Calculated properties

Task: estimate the PW91 result for ordered Ga₀.₅Al₀.₅N (space group P3m1) (+0.75% isotropic strain within the (0001) plane).
Answer: cell volume per atom 12 Å³ per atom

Q: What does PBE give for HfW2N3 (space group I4/mmm)?
A: The calculated band-gap energy is 0.0 eV.

Task: estimate the PBE result for CdZn2S2Te (space group Imm2).
Answer: ΔHf -0.6 eV/atom

Experiment gives MgSiN2 (Pna21) a smallest direct gap of 6.35 eV (film, optical transmittance).
Q: What does HSE06@PBE give for chalcopyrite MgSiN₂ (space group I-42d) (under uniaxial strain of -1% in the [001] direction)?
A: The calculated minimum vertical band gap is 4.974 eV.

Task: estimate the PET-OMat-S (machine-learned potential) result for PbCdS₂ (space group P3m1).
Answer: cell volume per atom 31 Å³ per atom

Task: estimate the PBEsol result for a 2D sheet of Sn₃PbO₄ (uniaxially strained in-plane by +1.6%, normal to a shortest lattice vector).
Answer: mean nearest-neighbour distance 2.228 Å, geometric thickness (center to center of the outermost atoms) 2.418 Å, shortest center-to-vertex distance in the Pb coordination polyhedron 2.334 Å, longest Pb bond length in the first coordination shell 2.334 Å and lateral strain ε_lat (in-plane) 0.005 %

Q: What does HSE06@PBE give for MgCd₂ZnSe₄ (space group I-4) (+2.4% isotropic strain within the (001) plane)?
A: The calculated band-gap energy is 1.8 eV.

In the lab, LiI (Fm-3m) shows a band gap of 6.1 eV (rock salt, mostly low-temperature values).
Task: estimate the GW (G0W0 from PBE) result for rock salt LiI.
Answer: calculated band-gap energy 6.0 eV

Experiment gives unstrained BN (zincblende, F-43m) an electronic permittivity of 4.5.
Task: estimate the PBE+D4 result for zinc blende BN (-1% isotropic strain within the (001) plane).
Answer: frequency of the lowest Γ-point optical mode (negative values denote imaginary frequencies) 1061 cm-1 and average ε∞ 4.585

Task: estimate the PBEsol result for EuCo2Al9 (space group P6/mmm).
Answer: max. atomic spin moment ms 6.745 μ_B

Q: What does PBE give for a 2D sheet of WV₂MoO₁₀ (under an in-plane biaxial strain of +0.5%)?
A: The magnetic moment per atom is 0.1 μ_B/atom.

Task: estimate the PBEsol result for YLuSi₂O₇ (space group C2) (under uniaxial strain of +1.6% in the [001] direction).
Answer: harmonic mean of the directional hole effective masses 2.824 m₀, E_strained − E_unstrained 1.198 meV/atom and applied uniaxial stress (σ > 0 for tension) 2.049 GPa

Q: What does GFN1-xTB (tight binding) give for rock salt InN (under uniaxial strain of +1.6% in the [001] direction)?
A: The frequency of the lowest Γ-point optical mode (negative values denote imaginary frequencies) is 217.3 cm-1.

Task: estimate the PBEsol result for HfSi (space group Cmmm) (on the lattice of TiSi).
Answer: density of states within about 0.2 eV of the Fermi energy 0.309 states/eV per atom and mean magnitude of the group velocity on the Fermi surface 7.156 10⁵ m/s

Q: What does PET-OMAD-S (machine-learned potential) give for Cu₂ZnTiS₄ (space group I-42m)?
A: The frequency of the lowest Γ-point optical mode (negative values denote imaginary frequencies) is 68.71 cm-1.

Task: estimate the PET-OMat-S (machine-learned potential) result for Nb₂CN (space group P3m1).
Answer: cell volume per atom 14 Å³ per atom

Task: estimate the MACE-MPA-0 (machine-learned potential) result for HfCrC₂ (space group R-3m).
Answer: isotropic shear modulus μ (Hill approximation) 160.4 GPa, Young's modulus (Voigt–Reuss–Hill average) 401.1 GPa, C11 425.3 GPa, C12 142.8 GPa, C13 192.9 GPa and C33 529.8 GPa

Task: estimate the PBE result for HfTa2C2Si (space group P3m1) (+3% shear strain between [0001] and [1-100]).
Answer: mean nearest-neighbour distance 2.286 Å, shortest center-to-vertex distance in the Si coordination polyhedron 2.657 Å and longest Si bond length in the first coordination shell 2.894 Å

Q: What does LDA give for a 2D sheet of GeSb₂Se₄ (under an in-plane biaxial strain of +1.5%) (remark: doubtful)?
A: The work function φ is 5.0 eV.

Q: What does r2SCAN give for TaMo (space group Cmmm) (+1.5% isotropic strain within the (100) plane)?
A: The calculated band-gap energy is 0.0 eV.

Task: estimate the PBEsol+D3(BJ) result for ordered Sn₀.₅Ge₀.₅O₂ (space group Cmmm) (+1% isotropic strain within the (001) plane).
Answer: frequency of the lowest Γ-point optical mode (negative values denote imaginary frequencies) 49.91 cm-1

Task: estimate the BLYP result for SnC₃ (space group P-4m2).
Answer: C33 406.4 GPa, C44 65.34 GPa, Poisson's ratio (Hill) 0.256, Vickers hardness (empirical model) 14.30 GPa, longitudinal acoustic velocity (polycrystalline average) 7.085 km/s and polycrystalline transverse sound velocity 4.060 km/s

Task: estimate the r2SCAN result for Ba2NiVO6 (space group P4/mmm).
Answer: density of states within about 0.2 eV of the Fermi energy 0.321 states/eV per atom, spin polarization P close to the Fermi level -55.64 % and max. atomic spin moment ms 1.354 μ_B

In experiments on unstrained Ge (diamond, Fd-3m), the highest zone-centre phonon is 300.7 cm⁻¹ (single crystal, 298 K, Raman scattering).
Q: What does GFN1-xTB (tight binding) give for 4H-Ge (+2.25% isotropic strain within the (10-10) plane) (remark: without LO-TO splitting)?
A: The highest-frequency Γ mode without LO–TO splitting is 226 cm-1.